PdPt3Ge2Si2 [Pm], -2.4% biaxial strain in the (001) plane; PBE; average volume per atom 16 Å^3/atom
In3Al3N5P [P3m1, #156]; PET-MAD-S 1.6 (machine-learned potential); average volume per atom 14 Å^3/atom
Sr2AsNbO6 [P4/mmm, #123]; PBEsol; average volume per atom 13 Å^3/atom
KLaHf2Se6 [P4/mmm, #123], at 8 GPa; PBE; average volume per atom 25 Å^3/atom
Pb3Sn3S5Se [Cm], -3% biaxial strain in the (001) plane; LDA; average volume per atom 24 Å^3/atom
Re3Mn3In2C2 [P-4m2]; r2SCAN (remark: not the ground state; doubtful); average volume per atom 14 Å^3/atom
In3AlP2Sb2 [R3m, #160], [11-20] axis strained uniaxially by +1%; SevenNet-l3i5+D3(BJ) (machine-learned potential); average volume per atom 29 Å^3/atom
HfZr2TaMo2 [Imm2, #44], (001) in-plane biaxial strain of +3%; SevenNet-l3i5 (machine-learned potential); average volume per atom 20 Å^3/atom
YScN2 [P4/mmm, #123]; PBEsol; average volume per atom 13 Å^3/atom
LiGaS2 [Cm, #8]; PBEsol; average volume per atom 20 Å^3/atom; vs observed: LiGaS2 (Pna21): volume = 20.01 Å³/atom (diffraction)
In2GaAlAs4 [P3m1]; MACE-MPA-0 (machine-learned potential); average volume per atom 27 Å^3/atom
Sn2Si3GeP8 [Pm, #6]; PBEsol; average volume per atom 22 Å^3/atom